With HSE06, we obtain for Al2Cu2Ag (101) (space group No. 127) (10.3 Å film) a DOS near E_F (about ±0.2 eV) of 0.261 states/eV per atom.

Calculations on Ta2ZrN (100) (space group No. 129) (6.6 Å film) with PBEsol yield a DOS near E_F (about ±0.2 eV) of 0.872 states/eV per atom.

Calculations on TiV2Ag2S6 (010) (space group No. 12) (9.9 Å film) with r2SCAN yield a DOS near E_F (about ±0.2 eV) of 0.380 states/eV per atom.

With r²SCAN+D3(BJ)-ATM, we obtain for Al4Ir5W (110) (space group No. 123) (8.2 Å film) (remark: doubtful) a DOS near E_F (about ±0.2 eV) of 0.530 states/eV per atom.

With SCAN+rVV10, we obtain for WNb3 (0001) (space group No. 166) (5.6 Å film) (remark: doubtful) a DOS near E_F (about ±0.2 eV) of 0.904 states/eV per atom.

With WC, we obtain for Ga2NiBa (10-10) (space group No. 166) (3.6 Å film) a DOS near E_F (about ±0.2 eV) of 1.085 states/eV per atom.

With PBEsol, we obtain for RuV3 (110) (space group No. 225) (4.2 Å film) (remark: doubtful) a DOS near E_F (about ±0.2 eV) of 1.026 states/eV per atom.

Calculations on BiCa2As (110) (space group No. 123) (12.5 Å film) with LDA (VWN) yield a DOS near E_F (about ±0.2 eV) of 0.523 states/eV per atom.

With HSE06, we obtain for the (001) surface of La3Ni3Ge2 (space group Cmcm) (7.9 Å film) a DOS near E_F (about ±0.2 eV) of 0.562 states/eV per atom.

Calculations on a film, in (110) orientation, of CuAuYMg (about 7 Å thick, with Pd for the outermost Au) with PBEsol (remark: doubtful) yield a DOS near E_F (about ±0.2 eV) of 0.673 states/eV per atom.

Calculations on InLa4Te3 (100) (space group No. 139) (12.8 Å film) with PBEsol yield a DOS near E_F (about ±0.2 eV) of 0.462 states/eV per atom.

With r2SCAN, we obtain for CuAg9 (101) (space group No. 123) (11.3 Å film) a DOS near E_F (about ±0.2 eV) of 0.282 states/eV per atom.

Calculations on Zn2IrMg (100) (space group No. 139) (7.6 Å film) with PBEsol (remark: doubtful) yield a DOS near E_F (about ±0.2 eV) of 0.519 states/eV per atom.

Calculations on Al8RhIr2 (001) (space group No. 71) (5.7 Å film) with PBEsol yield a DOS near E_F (about ±0.2 eV) of 0.361 states/eV per atom.

With LDA, we obtain for InMg2SrGe (100) (space group No. 107) (9.1 Å film) (remark: doubtful) a DOS near E_F (about ±0.2 eV) of 0.416 states/eV per atom.

With PBEsol, we obtain for the (100) surface of Hf2MoPtSi2 (space group Pmn21) (11.1 Å film) a DOS near E_F (about ±0.2 eV) of 0.619 states/eV per atom.

Calculations on Ni2VGe (010) (space group No. 11) (7.6 Å film) with PBEsol yield a DOS near E_F (about ±0.2 eV) of 0.804 states/eV per atom.

Calculations on CaYSeS (space group R3m) with PBEsol yield a DOS near E_F (about ±0.2 eV) of 0.343 states/eV per atom, an average electron speed at the Fermi level of 6.379 10⁵ m/s, a G_Hill of 46.97 GPa, an E_VRH of 116.2 GPa, an elastic stiffness constant C11 of 134.1 GPa and an elastic stiffness constant C12 of 35.67 GPa.

Calculations on Nb2TaSc3C6 (010) (space group No. 12) (14.3 Å film) with HSE06 yield a DOS near E_F (about ±0.2 eV) of 0.174 states/eV per atom.

With HSE06, we obtain for a film, in (110) orientation, of Ni4Pd (about 8 Å thick ({210} on the underlying cubic axes), with Fe for the outermost Ni) a DOS near E_F (about ±0.2 eV) of 0.252 states/eV per atom, a spin polarization near E_F of -10.57 % and a highest spin magnetic moment among all atomic sites of 3.465 Bohr magnetons.

With HISS, we obtain for La6GeTe3S2 (010) (space group No. 12) (19.3 Å film) a DOS near E_F (about ±0.2 eV) of 0.384 states/eV per atom.

With HISS, we obtain for SnCu8 (001) (space group No. 139) (7.4 Å film) (remark: doubtful: the k-mesh, or the interpolation on it, may be too coarse) a DOS near E_F (about ±0.2 eV) of 0.139 states/eV per atom.

Experimentally, U2AsN2 (P-3m1) has an ordered moment of 1.6 μB (for U, 4 K, neutron diffraction). With optB86b-vdW+SOC, we obtain for U2AsN2 (space group P-3m1) a DOS near E_F (about ±0.2 eV) of 1.757 states/eV per atom, a highest spin magnetic moment among all atomic sites of 1.003 Bohr magnetons and a maximum magnitude of the site-projected orbital moment of 1.553 Bohr magnetons.

Calculations on Al4PdSi (11-20) (space group No. 166) (8.5 Å film) with HSE06 (remark: doubtful) yield a DOS near E_F (about ±0.2 eV) of 0.325 states/eV per atom.